| formula | space group | case | functional | remark | result | experimental value |
|---|---|---|---|---|---|---|
| MgPb3SeTe3 | R3m | - | PET-MAD-S 1.6 (machine-learned potential) | without LO-TO splitting | maximum zone-center phonon frequency (no LO-TO splitting) 275 cm^-1 | - |
| MgNiTh2N4 | Pmm2 | shear strain of +1.5% between the [001] and [100] directions | HSE12s | doubtful | computed band gap Eg 1.7 eV | - |
| ordered Zn0.5Cd0.5As2 | P2/m | - | DFT (LDA) | - | density of states within about 0.4 eV of the Fermi energy 0.391 states/eV per atom; E_mix (ref. CdAs2 and ZnAs2, both P-3m1) 13.20 meV/atom; maximum zone-centre phonon frequency ω_max of the modelled cell 206.9 cm^-1 | - |
| VAu | P4/nmm | under 16 GPa | DFT-PBEsol | - | density of states within about 0.2 eV of the Fermi energy 1.146 states/eV per atom; average electron speed at the Fermi level 2.399 10⁵ m/s; spin polarization near EF 9.32 %; highest spin magnetic moment among all atomic sites 0.268 μB | - |
| SnVTe4 | P-6m2 | - | rVV10 | - | density of states within about 0.2 eV of the Fermi energy 0.546 states/eV per atom; spin polarization near EF -1.02 %; highest spin magnetic moment among all atomic sites 1.102 μB | - |
| VIrO4 | Cmmm | in the RuIrO4 lattice | mBEEF | - | magnetic moment per atom 0.1 μ_B/atom | - |
| CuSiO3 | Pmma | -1% isotropic strain within the (001) plane | r2SCAN+D3(BJ) | not the ground state; without LO-TO splitting | maximum zone-center phonon frequency (no LO-TO splitting) 1092 cm^-1 | - |
| InAlSe2 | Pnma | - | PET-OMat-S (machine-learned potential) | - | shear modulus (VRH average) 8.09 GPa; polycrystalline Young's modulus (Hill) 19.81 GPa; Poisson's ratio (Voigt–Reuss–Hill average) 0.225; longitudinal sound speed in the polycrystalline material 2.331 km s⁻¹; transverse elastic wave velocity in the polycrystal 1.389 km s⁻¹; Debye characteristic temperature from elastic data 147.8 K | - |
| Cs6B2SO5 | Pm | - | DFT-PBEsol | - | mean electronic dielectric constant ε∞ 2.590; n∞ (orientational average) 1.609 | - |
| In5As2Sb3 | R3m | - | r2SCAN+D3(BJ)+SOC | - | computed band gap Eg 0.0 eV | InAs0.4Sb0.6 (alloy, F-43m): optical gap = 0.1 eV (298 K, approximate composition of gap minimum; may be raised by Moss-Burstein shift, optical absorption) |
| Cs4Sr4P2BiAs | I4mm | - | DFT-PBEsol | - | transverse elastic wave velocity in the polycrystal 1.365 km s⁻¹; Debye characteristic temperature from elastic data 132.1 K | - |
| CsCuAlF6 | C2 | - | DFT-PBEsol | - | shear modulus (VRH average) 14.73 GPa; polycrystalline Young's modulus (Hill) 38.96 GPa; highest spin magnetic moment among all atomic sites 0.725 μB; Poisson's ratio (Voigt–Reuss–Hill average) 0.323; longitudinal sound speed in the polycrystalline material 3.889 km s⁻¹; transverse elastic wave velocity in the polycrystal 1.990 km s⁻¹ | - |
| NbS | P-6m2 | ε_biax = +2% in the (10-10) plane, all other strains zero | SevenNet-0 (machine-learned potential) | - | softest optical mode frequency at q = 0 (negative if unstable) 181.6 cm^-1 | - |
| La8SeO3 | Cm | - | DFT (LDA) | - | computed band gap Eg 0.0 eV | - |
| TiMo3C2N2 | P-3m1 | - | MACE-MPA-0 (machine-learned potential) | - | enthalpy of formation -0.3 eV atom⁻¹ | - |
| AgAlSnS4 | I-4 | - | r2SCAN+rVV10 | - | average electron effective mass 0.29 m_e | - |
| Ga7P2N3Sb2 | R3m | - | DFT (LDA) | - | density of states within about 0.4 eV of the Fermi energy 0.194 states/eV per atom | - |
| ordered In0.125Ga0.625Al0.25As | R3m | - | DFT-PBEsol | - | enthalpy of formation -0.3 eV atom⁻¹ | - |
| ordered In0.5Ga0.5P0.75Sb0.25 | Cmm2 | - | hybrid DFT (HSE06) | - | computed minimum direct band gap 0.750 eV | - |
| orthorhombic LaYO3 | - | -2.4% isotropic strain within the (001) plane | DFT (r2SCAN) | - | computed band gap Eg 4.9 eV | - |
| VTaRh6 | P4/mmm | - | DFT (LDA) | - | volume 14 Å3/atom | - |
| GaAl3N4 | P-43m | at 10 GPa | DD-RSH-CAM | - | computed minimum direct band gap 5.504 eV | Al0.75Ga0.25N (alloy, wurtzite, P63mc): band gap = 5.25 eV (film, 300 K, deep-UV photoluminescence) |
| Ni5PdCu2 | I4/mmm | - | hybrid DFT (HSE06) | - | computed band gap Eg 0.0 eV | - |
| BeAg2GeO4 | I-4 | - | HISS+SOC | doubtful | reciprocal of the direction-averaged inverse hole effective mass 2.724 m_e | - |